Calculations on CrTiSi3C5 in P3m1 (-0.5% isotropic strain within the (0001) plane) with CHGNet 0.3.0 (machine-learned potential) yield an energy relative to the unstrained cell of 0.480 meV/atom and a mean in-plane stress, positive in tension of -0.945 GPa.
Calculations on NaCa2AsO in P4/mmm with PBEsol yield a bulk modulus of 62 GPa.
With r2SCAN, we obtain for Y3Zn2CdIn6 in C2/m (+2% uniaxial strain along [010], other dimensions held) a mean distance to the nearest neighbour of 3.155 Å, a shortest distance from Y to its first shell of neighbours of 3.149 Å and a longest distance from Y to its first shell of neighbours of 3.260 Å.
With EAM (force field), we obtain for Ti3Cu4 in I4/mmm (-0.5% uniaxial strain parallel to [001]) (remark: doubtful: it relaxed to a cell whose proportions differ from the given one's by over 8%; without LO-TO splitting) a highest zone-center phonon of 275 cm⁻¹.
Calculations on Fr2CdH4 in I4/mmm with r2SCAN (remark: doubtful: two programs disagree under PBEsol) yield a lowest optical phonon at the zone centre (negative if imaginary) of -134.8 cm⁻¹.
With MACE-MPA-0 (machine-learned potential), we obtain for MgGeS3 in R-3 an elastic constant C44 of 18.44 GPa, a Poisson's ratio (Hill average) of 0.345, a longitudinal speed of sound in a polycrystal of 5.542 km/s, a transverse speed of sound in a polycrystal of 2.697 km/s and an elastic Debye temperature of 336.0 K.
With GFN1-xTB (tight binding), we obtain for Si3C2 in Cm (+0.8% isotropic strain within the (001) plane) a density of states within about 0.2 eV of the Fermi level of 0.222 states/eV per atom, an energy relative to the unstrained cell of 0.337 meV/atom and a mean in-plane stress, positive in tension of -0.024 GPa.
Calculations on MgGeO3 (magnesium metagermanate) in R32 (cell parameters taken from MgSiO3) with r2SCAN yield a mean distance to the nearest neighbour of 1.869 Å and a mean distance from the Ge site to its 6 nearest neighbours of 1.868 Å.
With HSE06+D3(BJ), we obtain for Sn2S3Te in Pmn21 a formation energy of -0.45 eV per atom.
With PET-OMAD-S+D3(BJ) (machine-learned potential), we obtain for LiAlI4 in I-4 a bulk modulus of 12 GPa.
With HSE06, we obtain for Ba2IrO4 in I4/mmm (+1% isotropic strain within the (110) plane) (remark: without LO-TO splitting) a highest zone-center phonon of 579 cm⁻¹.
Calculations on In5GaP5As in Pmm2 with r2SCAN yield a volume of 25.2 Å³ per atom.
Calculations on RuCu in P4mm with HSE06 yield a volume of 12.8 Å³ per atom.
With GFN1-xTB (tight binding), we obtain for Cu7Si in Fm-3m (+1% uniaxial strain parallel to [110]) a lowest optical phonon at the zone centre (negative if imaginary) of 33.16 cm⁻¹.
Calculations on Cu2ZnTiS2Se2 in Fmm2 with LDA yield a volume of 19.3 Å³ per atom.
With LDA, we obtain for AlB2N3 in P3m1 (-1% isotropic strain within the (11-20) plane) a calculated smallest direct gap of 4.199 eV.
With HSE06, we obtain for TiMoHfC3 in P3m1 a density of states within about 0.4 eV of the Fermi level of 0.253 states/eV per atom.
With r2SCAN, we obtain for ZnPbAs2 in I-42d (cell parameters taken from ZnGeAs2) a mean distance to the nearest neighbour of 2.387 Å and a mean distance from the Pb site to its 4 nearest neighbours of 2.586 Å.
Calculations on Bi2O2Se (bismuth oxyselenide) in I4/mmm (+3% isotropic strain within the (100) plane) with LDA yield a volume of 18.8 Å³ per atom. In the lab, unstrained Bi2O2Se (I4/mmm) shows a volume of 18.49 Å³/atom (diffraction).
Calculations on MgCdSi2As4 in I-4 (-2.4% uniaxial strain parallel to [110]) with PBEsol yield a volume of 23.3 Å³ per atom.
Calculations on NaRhF6 in R-3 with mBEEF yield a formation energy of -2.01 eV per atom.
Calculations on Mg5ZnO6 in P-6m2 (at a pressure of 4 GPa) with HSE06 yield a calculated smallest direct gap of 4.773 eV.
Calculations on OsGa3 in P42/mnm (at 3 GPa) with GLLB-SC yield a calculated band gap of 1.11 eV.
Calculations on fluorite calcium fluoride (under +3.38% shear between [110] and [001]) with LDA (remark: without LO-TO splitting) yield a highest zone-center phonon of 342 cm⁻¹. In experiments on unstrained CaF2 (fluorite, Fm-3m), the highest zone-centre phonon is 320 cm⁻¹ (Raman spectroscopy).
With r2SCAN+SOC, we obtain for Co4NiPtGa6 in I4/mmm (at a pressure of 5 GPa) a calculated band gap of 0.00 eV.
With r2SCAN, we obtain for ScGaAlN3 in I4mm (+4.5% isotropic strain within the (110) plane) a volume of 10.4 Å³ per atom.
Calculations on MgBeCu2F8 in P-1 with HISS yield a volume of 10.3 Å³ per atom.
With HISS+SOC, we obtain for TiPtS2Se2 in C2/m (cell parameters taken from SnPtS2Se2) a calculated band gap of 1.11 eV.
With MACE-MPA-0 (machine-learned potential), we obtain for Nb3Mo2WB6 in C2 a bulk modulus of 335 GPa.
With CAM-B3LYP, we obtain for SrCdAsI in R-3m (+2% biaxial strain in the (0001) plane) (remark: doubtful: the k-mesh, or the interpolation on it, may be too coarse) a calculated band gap of 4.06 eV.
Calculations on Mo3AsP2 in P-6m2 with PBEsol yield an elastic constant C33 of 470.0 GPa, an elastic constant C44 of 176.5 GPa, a Drude plasma energy (mean over directions) of 5.349 eV, a Drude plasma energy (in the basal plane) of 5.101 eV, a Drude plasma energy (along c) of 5.813 eV and a resistivity times mean free path, ρλ (mean over directions) of 11.03 10⁻¹⁶ Ω m².
Calculations on NbN (niobium nitride) in Pm-3m (cell parameters taken from NbO) with optB88-vdW yield a density of states within about 0.2 eV of the Fermi level of 0.829 states/eV per atom.